{"compound": "Hf2CS2", "space_group": "I4/mmm", "method": "optB88-vdW", "density of states within about 0.2 eV of the Fermi level [states/eV per atom]": 0.092}
{"compound": "W2Co2CuAl3", "space_group": "Pmmm", "system": "at 12 GPa", "method": "DFT (PBEsol)", "density of states within about 0.2 eV of the Fermi level [states/eV per atom]": 0.720}
{"compound": "Li2TiMoO6", "space_group": "P4/mmm", "method": "WC", "remark": "doubtful", "density of states within about 0.2 eV of the Fermi level [states/eV per atom]": 0.069}
{"compound": "AgZrS2", "space_group": "R3m", "method": "DFT (r2SCAN)", "density of states within about 0.2 eV of the Fermi level [states/eV per atom]": 0.392, "mean Fermi velocity [10⁵ m/s]": 4.781}
{"compound": "Mn4N", "space_group": "P-43m", "method": "WC", "remark": "doubtful", "density of states within about 0.2 eV of the Fermi level [states/eV per atom]": 1.296}
{"compound": "NbWS2Te2", "space_group": "P3m1", "system": "+2.4% uniaxial strain along [1-100], other dimensions held", "method": "DFT (PBEsol)", "density of states within about 0.2 eV of the Fermi level [states/eV per atom]": 0.634}
{"compound": "Ti5CN4", "space_group": "R-3m", "system": "-2% biaxial strain in the (0001) plane", "method": "DFT (PBEsol)", "density of states within about 0.2 eV of the Fermi level [states/eV per atom]": 0.366, "energy relative to the unstrained cell [meV/atom]": 14.66, "mean in-plane stress, positive in tension [GPa]": -12.62}
{"compound": "Ba2Au2CS", "space_group": "P-6m2", "system": "on the lattice of Ba2Ag2CS", "method": "r²SCAN+rVV10", "density of states within about 0.2 eV of the Fermi level [states/eV per atom]": 0.171}
{"compound": "Fe4CoNi3", "space_group": "P4mm", "system": "-1.2% biaxial strain in the (100) plane", "method": "revPBE", "density of states within about 0.2 eV of the Fermi level [states/eV per atom]": 0.939, "spin polarisation near the Fermi level [%]": -50.37, "largest spin moment on one atom [μB]": 2.512}
{"compound": "Ba2MnMoO6", "space_group": "Fm-3m", "system": "at 4 GPa", "method": "DFT-LDA", "density of states within about 0.2 eV of the Fermi level [states/eV per atom]": 0.343, "spin polarisation near the Fermi level [%]": 18.99, "largest spin moment on one atom [μB]": 3.561, "expt.": "Ba2MnMoO6 (Fm-3m) at ambient pressure: ordered moment 3.87 μB (for Mn, 1.5 K, neutron powder diffraction)"}
{"compound": "Ni2Cu3Al3", "space_group": "C2/m", "method": "r²SCAN+rVV10", "density of states within about 0.2 eV of the Fermi level [states/eV per atom]": 0.322}
{"compound": "cubic LaFeO3", "space_group": "Pm-3m", "method": "DFT (r2SCAN)", "density of states within about 0.2 eV of the Fermi level [states/eV per atom]": 0.300, "spin polarisation near the Fermi level [%]": -34.38}
{"compound": "HfSc3N4", "space_group": "Pm-3m", "system": "+3% uniaxial strain along [001]", "method": "DFT (r2SCAN)", "density of states within about 0.2 eV of the Fermi level [states/eV per atom]": 0.142, "energy relative to the unstrained cell [meV/atom]": 11.85, "uniaxial stress, positive in tension [GPa]": 10.73}
{"compound": "Hf2Ti3CN4", "space_group": "R3m", "system": "+2.25% shear strain between [0001] and [1-100]", "method": "revPBE", "density of states within about 0.2 eV of the Fermi level [states/eV per atom]": 0.354}
{"compound": "Bi2SbGaTe6", "space_group": "Cm", "system": "-1.5% biaxial strain in the (100) plane", "method": "DFT-LDA", "remark": "doubtful", "density of states within about 0.2 eV of the Fermi level [states/eV per atom]": 0.170}
{"compound": "AgZn", "space_group": "P4/mmm", "system": "+1.5% shear strain between [110] and [001]", "method": "DFT (PBEsol)", "density of states within about 0.2 eV of the Fermi level [states/eV per atom]": 0.242, "mean Fermi velocity [10⁵ m/s]": 14.33, "energy relative to the unstrained cell [meV/atom]": 0.479, "shear stress [GPa]": 0.894}
{"compound": "Pt2Pd2GeSi3", "space_group": "Pm", "method": "DFT (r2SCAN)", "density of states within about 0.2 eV of the Fermi level [states/eV per atom]": 0.250}
{"compound": "TaVSe5", "space_group": "I4mm", "system": "at 3 GPa", "method": "DFT (PBE)", "density of states within about 0.2 eV of the Fermi level [states/eV per atom]": 0.639}
{"compound": "V4CN3", "space_group": "Pm-3m", "method": "RPBE", "density of states within about 0.2 eV of the Fermi level [states/eV per atom]": 0.800, "shear modulus (Hill average) [GPa]": 165.7, "Young's modulus (Hill average) [GPa]": 419.6, "elastic constant C11 [GPa]": 555.4, "elastic constant C12 [GPa]": 171.3, "elastic constant C44 [GPa]": 150.1}
{"compound": "CoPd3Ge2Si2", "space_group": "Pm", "system": "at 9 GPa", "method": "rSCAN", "density of states within about 0.2 eV of the Fermi level [states/eV per atom]": 0.266}
{"compound": "HfTaC2", "space_group": "P4/mmm", "method": "WC", "density of states within about 0.2 eV of the Fermi level [states/eV per atom]": 0.270, "mean Fermi velocity [10⁵ m/s]": 7.885}
{"compound": "PtCo2Si6", "space_group": "Immm", "method": "DFT (PBEsol)", "density of states within about 0.2 eV of the Fermi level [states/eV per atom]": 0.302}
{"compound": "Mg7Li", "space_group": "P-6m2", "system": "-1.5% biaxial strain in the (0001) plane", "method": "SCAN", "density of states within about 0.2 eV of the Fermi level [states/eV per atom]": 0.357}
{"compound": "fcc Cu", "system": "at 10 GPa", "method": "PBE+D3(BJ)", "density of states within about 0.2 eV of the Fermi level [states/eV per atom]": 0.285, "mean Fermi velocity [10⁵ m/s]": 11.20}
{"compound": "Mo2GaC MAX phase", "system": "-2.4% biaxial strain in the (0001) plane", "method": "DFT (r2SCAN)", "density of states within about 0.2 eV of the Fermi level [states/eV per atom]": 0.521}
{"compound": "Cr3Si-type V3Ni", "method": "optB86b-vdW", "density of states within about 0.2 eV of the Fermi level [states/eV per atom]": 1.418}
{"compound": "CuIn", "space_group": "P4/mmm", "method": "DFT-LDA", "density of states within about 0.2 eV of the Fermi level [states/eV per atom]": 0.366, "mean Fermi velocity [10⁵ m/s]": 11.21}
{"compound": "NiCuAl2", "space_group": "P4/mmm", "system": "+2% biaxial strain in the (001) plane", "method": "revPBE", "density of states within about 0.2 eV of the Fermi level [states/eV per atom]": 0.262}
{"compound": "Ta3Mo3N4", "space_group": "P4mm", "system": "+1% uniaxial strain along [110], other dimensions held", "method": "DFT (r2SCAN)", "density of states within about 0.2 eV of the Fermi level [states/eV per atom]": 0.314, "energy relative to the unstrained cell [meV/atom]": 2.468, "uniaxial stress, positive in tension [GPa]": 6.678}
{"compound": "rock-salt HfC", "space_group": "Fm-3m", "system": "+1% uniaxial strain along [001]", "method": "PBE+SOC", "density of states within about 0.2 eV of the Fermi level [states/eV per atom]": 0.137, "energy relative to the unstrained cell [meV/atom]": 1.743, "uniaxial stress, positive in tension [GPa]": 4.461}
{"compound": "NbMoS2Se2", "space_group": "P3m1", "method": "r²SCAN+rVV10", "density of states within about 0.2 eV of the Fermi level [states/eV per atom]": 0.447}
{"compound": "CaIn2", "space_group": "P63/mmc", "system": "+1.5% biaxial strain in the (10-10) plane, other dimensions held", "method": "PBE+D3(BJ)", "density of states within about 0.2 eV of the Fermi level [states/eV per atom]": 0.174}